HSE06 hybrid DFT predicts that NaTaO3 (space group R3c, No. 161) has a calculated least direct gap of 4.36 eV. Experiment gives NaTaO3 (perovskite, Pnma) a band gap of 4.0 eV (powder, solid-state synthesis at 850 °C).

r2SCAN meta-GGA gives NaPF6 (space group Fm-3m, No. 225) a calculated least direct gap of 8.40 eV.

HSE06 hybrid DFT predicts that antiferroelectric orthorhombic NaNbO3 (space group Pbcm, No. 57) has a calculated least direct gap of 3.87 eV. Measurements on it find a smallest direct gap of 4.45 eV (295 K, spectroscopic ellipsometry).

HSE06 hybrid DFT gives RbCdCl3 (space group Pnma, No. 62) a calculated least direct gap of 5.23 eV.

HSE06 hybrid DFT gives NaCuO2 (space group C2/m, No. 12) a calculated least direct gap of 2.84 eV.

HSE06 hybrid DFT gives GeI2 (space group R-3m, No. 166) a calculated least direct gap of 2.63 eV. Experimentally, GeI2 (P-3m1) has a band gap of 2.59 eV (optical measurement).

HSE06 hybrid DFT predicts that hexagonal Mg3BN3 has a calculated least direct gap of 2.54 eV.

r2SCAN meta-GGA gives KSrYF6 (space group Imm2, No. 44) a calculated least direct gap of 7.67 eV.

HSE06 hybrid DFT predicts that CaTe (space group P63/mmc) has a calculated least direct gap of 2.85 eV.

r2SCAN meta-GGA predicts that LiZn2AlSe4 (space group I-4, No. 82) has a calculated least direct gap of 2.58 eV.

HSE06+D3 gives Na2PbHg3Cl12 (space group P2/m, No. 10) a calculated least direct gap of 2.79 eV, a density of 4.38 g/cm³ and an energy above competing phases of 43 meV/atom.

HSE06 hybrid DFT gives Ba3In2O5Se (space group P4/mmm, No. 123) a calculated least direct gap of 1.47 eV.